First-principles data

## Pb2HfTiO6 [P4mm]
r2SCAN+rVV10 results
Debye temperature derived from elastic moduli: 351.1 K

## intermetallic TaNbMo2 [P2/m, monoclinic]
PBEsol results
lowest zone-centre optic mode frequency (negative when imaginary): 148.7 1/cm

## titanium vanadium oxide (Ti3VO8) [Immm, orthorhombic]
WC results
maximum site-projected spin moment: 0.700 Bohr magnetons

## α-PbO2-type TiO2, +1% uniaxial strain along [001], other dimensions held
GFN1-xTB (tight binding) results
calculated VBM–CBM gap: 2.03 eV
observed: TiO2 (Pbcn): band gap = 3.18 eV (powder, nanostructure, valence-loss EELS and UV-VIS diffuse reflectance)

## indium gallium aluminum nitride (In2GaAl3N6) [Cm, monoclinic], +4.5% shear strain between [100] and [010]
PET-OMat-S (machine-learned potential) results
E_strain: 6.526 meV/atom
shearing stress: 3.729 GPa

## intermetallic MnFePtNi5 [Immm, orthorhombic]
r2SCAN results
magnetization M: 1.33 μB per atom

## face-centered cubic Li
AM05 results
B_0: 12 GPa
observed: Li (Im-3m): bulk modulus = 11.9 GPa (298 K, from elastic constants measured by EBSD-coupled nanoindentation)

## Mn [Fmmm, orthorhombic]
MEAM (force field) results
remark: doubtful
cell volume per atom: 12.5 Å³/atom
observed: Mn (I-43m): volume = 12.21 Å³/atom (298 K, diffraction)

## intermetallic CuIn2Sn2 [C2/c, monoclinic], -0.5% biaxial strain in the (100) plane
SevenNet-l3i5 (machine-learned potential) results
E_strain: 0.189 meV/atom
⟨σ_∥⟩ (tension positive): -0.245 GPa

## cadmium manganese telluride (CdMnTe2) [I-42d, tetragonal]
r2SCAN results
calculated VBM–CBM gap: 2.03 eV
observed: CdMnTe2 (alloy, F-43m): band gap = 2.2 eV (293 K, optical absorption edge)

## zirconium oxide (ZrO2) [P42/nmc, tetragonal], at 3 GPa
PBEsol results
unit-cell edge length a: 3.572 Å
unit-cell parameter c: 5.138 Å
D_calc: 6.241 g cm⁻³
mean nearest-neighbour (NN) spacing: 2.076 Å
shortest Zr–neighbor distance in the first coordination shell: 2.076 Å
longest Zr bond length in the first coordination shell: 2.076 Å
observed: ZrO2 (tetragonal, P42/nmc) at ambient pressure: a = 5.11 Å (face-centred fluorite-type cell), density = 6.1 g/cm³ (high-temperature form)

## VSn3S4Se4 [P-3m1, trigonal], -3% uniaxial strain along [1-100]
PBE+D3(BJ) results
magnetization M: 0.09 μB per atom